Calculations on Pd2CuSn (P4/mmm) with r2SCAN meta-GGA yield a bulk modulus of 157 GPa.

With DFT (PBEsol), we obtain for Ba3Pd2P4 (C2/m) a bulk modulus of 74 GPa.

With DFT (PBEsol), we obtain for HfV3 (P4/nmm) a bulk modulus of 158 GPa.

Calculations on Ti4AuC2As (P-6m2) with PET-OMat-S (machine-learned potential) yield a bulk modulus of 157 GPa.

Calculations on Ca3Ga (P4/mmm) with DFT (PBEsol) yield a bulk modulus of 25 GPa.

Calculations on Fe2Sn (P-3m1) with DFT (PBEsol) yield a bulk modulus of 141 GPa.

With HSE06 hybrid DFT, we obtain for CsBiSe2 (R3m) a bulk modulus of 33 GPa.

Calculations on HfTi5Fe4Cu2 (I4/mmm) with MACE-MPA-0 (machine-learned potential) yield a bulk modulus of 145 GPa.

With MACE-MPA-0+D3(BJ) (machine-learned potential), we obtain for CuAgSc2S3Te (Cm) a bulk modulus of 47 GPa.

Calculations on Ti3Pd4Si4 (Immm) with MACE-MPA-0 (machine-learned potential) yield a bulk modulus of 151 GPa.

With DFT (PBEsol), we obtain for pyrite-type PtP2 (Pa-3) a bulk modulus of 197 GPa.

With DFT (PBEsol), we obtain for CaPd3Ge (Imma) a bulk modulus of 100 GPa.

With DFT (PBEsol), we obtain for AuPd2InSn4 (P-3m1) a bulk modulus of 84 GPa.

With DFT (PBEsol), we obtain for NaNbS2 (P-6m2) a bulk modulus of 82 GPa.

Calculations on FePtAs6 (C2/m) with PET-OMat-S (machine-learned potential) yield a bulk modulus of 116 GPa.

With PET-OMat-S (machine-learned potential), we obtain for RhAg2Cu2Al5 (Cm) a bulk modulus of 102 GPa.

With EAM (force field), we obtain for Fe2AuNi4 (Imm2) a bulk modulus of 139 GPa.

With rev-vdW-DF2, we obtain for SiSe (Fm-3m) a bulk modulus of 62 GPa.

Calculations on La2Cr2CSi2 (I4/mmm) with DFT-LDA yield a bulk modulus of 68 GPa.

With DFT (PBEsol), we obtain for lanthanum aluminate (P2_1/m) a bulk modulus of 125 GPa. In experiments on LaAlO3 (R-3c), the bulk modulus is 190 GPa.

With DFT (PBEsol), we obtain for HfZr5Se6 (P-62m) a bulk modulus of 108 GPa.

With PET-OMat-S (machine-learned potential), we obtain for Mn5Co3Ni6 (Cm) a bulk modulus of 103 GPa.

With PET-MAD-S 1.6 (machine-learned potential), we obtain for CaAgPb2 (P4/nmm) a bulk modulus of 41 GPa.

Calculations on Ba2AgAl (R3m) with MACE-MPA-0 (machine-learned potential) yield a bulk modulus of 14 GPa.